Q: What does HISS give for the (100) surface of In2Al3Sb5 in I-4m2 (6.7 Å film)?
A: The computed minimum direct band gap is 1.160 eV.

Q: What does evGW0@r2SCAN give for 1T-CaI₂?
A: The computed minimum direct band gap is 6.752 eV.

Task: estimate the HISS result for tetragonal PtTl₂Cl₄Br₂ (101) in I4/mmm (11.4 Å thick layer).
Answer: computed minimum direct band gap 3.347 eV

Task: estimate the HSE06 result for monoclinic Rb₂Te₅ (001) in C2/m (15.3 Å thick layer).
Answer: computed minimum direct band gap 0.924 eV

Q: What does HISS give for the (110) surface of Ga2NP in Pmc21 (12.1 Å film)?
A: The computed minimum direct band gap is 2.486 eV.

Task: estimate the HISS+SOC result for the (110) surface of Ba2CaTeO6 in Fm-3m (5.9 Å film).
Answer: computed minimum direct band gap 4.225 eV

Q: What does r2SCAN+D3(BJ)-ATM give for orthorhombic Ca₃SrGe₂ (110) in Pmc2₁ (8.5 Å thick layer)?
A: The computed minimum direct band gap is 0.339 eV.

Task: estimate the HSE06 result for Ba2CdTeO6 in Fm-3m.
Answer: computed minimum direct band gap 2.964 eV
In experiments on Ba2CdTeO6 (I4/m), the band gap is 3.3 eV (powder, diffuse reflectance).

Q: What does r²SCAN give for monoclinic Ba₄SbBr₅ (010) in C2/m (7.4 Å thick layer)?
A: The computed minimum direct band gap is 1.058 eV.

Task: estimate the HSE06 result for a (10-10) film of Na3Ba3As2Bi (about 7 Å thick (on the ordered crystal's own axes), with Sr for the outermost Ba).
Answer: computed minimum direct band gap 0.472 eV

Q: What does HSE06 give for orthorhombic Cd₂OS in Cmc2₁?
A: The computed minimum direct band gap is 1.108 eV.

Q: What does HSE06 give for orthorhombic Zn₃Hg₂S₅ (100) in Imm2 (7.8 Å thick layer)?
A: The computed minimum direct band gap is 2.530 eV.

Q: What does r²SCAN give for the (100) surface of NaAgIn2Te4 in I-42m (12.8 Å film)?
A: The computed minimum direct band gap is 0.812 eV.

Q: What does GW (G0W0 from r2SCAN) give for a sheet of ZnBi2F12 in P-1 (1 layer)?
A: The computed minimum direct band gap is 6.773 eV.

Task: estimate the evGW0@r2SCAN result for monoclinic Cd₂MgO₃ (010) in Cc (5.2 Å thick layer).
Answer: computed minimum direct band gap 3.845 eV

Q: What does HSE06 give for cubic Cs₂GeBr₆ in Fm-3m?
A: The computed minimum direct band gap is 2.166 eV.

Task: estimate the r2SCAN+SOC result for orthorhombic CsBr₃ (001) in Pnma (14.3 Å thick layer).
Answer: computed minimum direct band gap 2.611 eV

Task: estimate the HSE06 result for tetragonal BiCa₄Te₂Br in I4/mmm.
Answer: computed minimum direct band gap 1.821 eV

Q: What does r²SCAN give for the (100) surface of RbKMgH4 in I4mm (4.1 Å film)?
A: The computed minimum direct band gap is 3.351 eV.

Q: What does r2SCAN+SOC give for tetragonal SnFr₂I₄ in I4/mmm?
A: The computed minimum direct band gap is 0.940 eV.

Task: estimate the HSEsol result for monoclinic Al₂Ge₂O₇ (010) in P2₁/c (14.4 Å thick layer).
Answer: computed minimum direct band gap 4.917 eV

Q: What does LDA give for monoclinic BiSrO₂Br in P2₁/m?
A: The computed minimum direct band gap is 3.770 eV.

Task: estimate the HSE12 result for orthorhombic Zn₂HgS₃ (010) in Cmc2₁ (10.2 Å thick layer).
Answer: computed minimum direct band gap 2.357 eV

Q: What does HSE06 give for tetragonal AuNa₃O₂ (100) in P4₂/mnm (4.8 Å thick layer)?
A: The computed minimum direct band gap is 2.581 eV.